DFT results

Q: What does GGA-PBEsol give for Cu2ZnSiS2Te2 in C2, #5?
A: The energy of formation is -0.3 eV/atom.

Task: estimate the r²SCAN result for CaYPd4Si2P2 in P4mm, #99 (+3% uniaxial strain along [110]).
Answer: density of states within about 0.2 eV of the Fermi level 0.394 states/eV per atom, energy relative to the unstrained cell 4.349 meV/atom and uniaxial stress, positive in tension 2.626 GPa

Task: estimate the GGA-PBEsol result for LiSeAsS in Cm, #8 (-1% biaxial strain in the (100) plane) (remark: doubtful).
Answer: hole mass (harmonic mean over directions) 0.217 m_e

In experiments on Mn3Pt (cubic L1_2, Pm-3m), the band gap is 0 eV (metallic, no gap).
Q: What does r²SCAN give for Mn3Pt in P63/mmc, #194?
A: The computed band gap is 0.0 eV.

Task: estimate the GGA-PBEsol result for zinc selenate (ZnSeO4) in I41/a, #88 (on the lattice of ZnMoO4).
Answer: hole mass (harmonic mean over directions) 2.564 m_e

Task: estimate the LDA result for LiNiI4 in P2/m.
Answer: density of states within about 0.2 eV of the Fermi level 0.749 states/eV per atom, spin polarisation near the Fermi level 10.36 % and largest spin moment on one atom 0.514 μB

Q: What does r²SCAN give for TiNbRh6Tl4 in Cmmm?
A: The volume is 17 Å³/atom.

Task: estimate the GGA-PBEsol result for ThTlLiSe3 in Cmcm, #63.
Answer: hole mass (harmonic mean over directions) 0.543 m_e and median energy of the optical transitions 4.332 eV

Task: estimate the GGA-PBEsol result for Bi2GeO5 in Cmc21, #36.
Answer: median energy of the optical transitions 6.505 eV

Task: estimate the HSE12s result for Ta2W3Mo2 in R-3m, #166 (+2% biaxial strain in the (0001) plane, other dimensions held).
Answer: computed band gap 0.0 eV

Task: estimate the BEEF-vdW result for Ti3Rh5Al4 in Pmm2.
Answer: density of states within about 0.4 eV of the Fermi level 0.607 states/eV per atom

Task: estimate the LAK result for Y3PSb2 in P-3m1, #164 (+1.5% biaxial strain in the (0001) plane).
Answer: computed band gap 0.0 eV

As measured, unstrained Ti2Sn (P63/mmc) has a volume of 17.81 Å³/atom (diffraction).
Q: What does r²SCAN+SOC give for Ti2Sn in P63/mmc (-2.4% biaxial strain in the (10-10) plane)?
A: The volume is 18 Å³/atom.

Q: What does GGA-PBEsol give for NbRu2Mg in Fm-3m, #225?
A: The computed band gap is 0.0 eV.

Q: What does GFN1-xTB (tight binding) give for InAl3BP5 in R3m, #160?
A: The lowest optical phonon at the zone centre (negative if imaginary) is 41.69 cm⁻¹.

In the lab, unstrained Fe0.5Ni0.5 (alloy, Fm-3m) shows a saturation moment per atom of 1.56 μB (single crystal, 300 K, disordered, volume magnetization).
Task: estimate the r²SCAN result for tetrataenite (NiFe) (+1.12% shear strain between [001] and [100]).
Answer: net moment 1.8 μB/atom

Task: estimate the DSH result for SrMg2Sb2O8 in P-3, #147 (on the lattice of SrMg2P2O8).
Answer: computed smallest direct gap 6.755 eV

Q: What does SevenNet-l3i5 (machine-learned potential) give for Hf4Fe3Co in Pmmm (remark: without LO-TO splitting)?
A: The top optical phonon is 195 cm-1.

Task: estimate the r²SCAN0 result for Rb3ReO4 in Imm2, #44 (+2.4% uniaxial strain along [001]).
Answer: computed smallest direct gap 4.186 eV and median energy of the optical transitions 10.02 eV

Q: What does r²SCAN give for RbGeBi in P63mc, #186 (+1.8% shear strain between [1-100] and [0001])?
A: The energy relative to the unstrained cell is 0.513 meV/atom and the shear stress is 0.252 GPa.

Task: estimate the rVV10 result for ordered MoVS1.5Te2.5 in P3m1, #156.
Answer: elastic constant C13 15.41 GPa, elastic constant C33 54.51 GPa, elastic constant C44 11.95 GPa, largest spin moment on one atom 0.863 μB and Poisson's ratio (Hill average) 0.273

As measured, CdS (phase not stated) has a hole mass of 0.8 m_e (weighted average).
Q: What does r²SCAN give for rocksalt cadmium sulfide in Fm-3m, #225 (remark: doubtful)?
A: The hole mass (harmonic mean over directions) is 0.531 m_e.

Task: estimate the r²SCAN result for ZnVO3 in C2/c, #15 (spins alternating (001) planes).
Answer: volume 11 Å³/atom

Task: estimate the PET-OMat-S (machine-learned potential) result for Cr3Al2B2 in Cmmm, #65 (remark: not the ground state).
Answer: bulk modulus 186 GPa

Task: estimate the rVV10 result for C9H9ClN2O2 in P-1, #2 (+2.4% biaxial strain in the (001) plane, other dimensions held).
Answer: computed band gap 2.3 eV

Task: estimate the GGA-PBEsol result for Ag2PtF6 in P-3m1, #164.
Answer: lowest optical phonon at the zone centre (negative if imaginary) -111.2 cm⁻¹, mean electronic relative permittivity 4.409 and long-wavelength refractive index (mean over directions) 2.100

Q: What does HSE give for TiMoTaC3 in C2, #5?
A: The density of states within about 0.4 eV of the Fermi level is 0.293 states/eV per atom.

Task: estimate the LDA result for BaCdO2 in P4/mmm, #123.
Answer: elastic Debye temperature 320.0 K

Q: What does rev-vdW-DF2 give for carbon diselenide (CSe2) in P42/mnm, #136?
A: The computed smallest direct gap is 2.177 eV.

Task: estimate the BEEF-vdW result for BaNiCl6 in R-3m, #166 (at 1 GPa).
Answer: median energy of the optical transitions 1.281 eV

Task: estimate the HSE result for MnPd2Al4 in R-3m (spins ferromagnetic).
Answer: computed band gap 0.0 eV

Q: What does PET-MAD-S 1.6 (machine-learned potential) give for CaLaAgSe3 in P21/m, #11?
A: The lowest optical phonon at the zone centre (negative if imaginary) is 42.44 cm⁻¹.